Relaxed structures from a DFT study of In2O3 (Ia-3) with Se on 4.17% of the O sites (1.9×10²¹ cm⁻³); periodic array of neutral dopants, at the undoped r2SCAN lattice

They can include metastable forms, forms that only their symmetry keeps from distorting, and reference structures, such as a clean host or a free molecule. Many lattices were held, and may come from another functional.

A doped cell (16 In, 23 O and 1 Se atoms), relaxed in r2SCAN on the undoped crystal's lattice:
40
Lattice="-5.0784 5.0784 5.0784 5.0784 -5.0784 5.0784 5.0784 5.0784 -5.0784" pbc="T T T"
In 2.843 5.053 -2.573
O 4.019 3.567 -1.412
O 6.033 1.433 -1.334
O 3.623 6.375 -1.041
O 1.418 1.343 -0.869
In 5.052 4.898 -0.201
In 0.035 0.007 0.025
In 7.581 2.161 0.031
In 2.513 2.874 0.049
In 0.015 5.117 0.057
O 3.694 1.366 0.948
O 1.476 6.419 0.982
O -0.985 1.431 1.332
O 0.947 3.658 1.347
O 4.048 -1.342 1.393
O 1.328 -1.008 1.429
O 6.403 0.926 1.423
O 3.73 4.092 1.401
O -1.287 6.055 1.431
In 5.107 2.555 2.167
In 0.021 7.596 2.179
In 2.868 0.035 2.481
In 2.227 5.105 2.521
In 0 2.521 2.862
In 4.944 -2.388 3.194
O 1.35 0.971 3.538
O 6.407 -0.912 3.738
O 4.19 1.412 3.688
O 6.083 3.641 3.739
O -1.31 4.077 3.674
O 3.707 6.058 3.72
O 1.465 3.78 4.031
O 3.548 -1.242 4.222
In 2.736 2.312 4.875
In -2.5 2.854 5.093
In 0.012 5.059 5.079
O 1.404 -1.379 6.027
O 3.703 3.768 6.017
Se 0.832 1.638 6.335
In 2.259 -0.037 7.661
